Compound	Symmetry	System	Functional	Calculated band gap [eV]	experimental value
Ru3Al intermetallic	Fm-3m, no. 225	on the lattice of Cu3Al	PBE+SOC	0.00	-
ordered MoS1.5Se0.5	Imm2, no. 44	-	LAK	0.85	MoS1.5Se0.5 (alloy, P63/mmc): optical gap = 1.79 eV (1 layer, photoluminescence)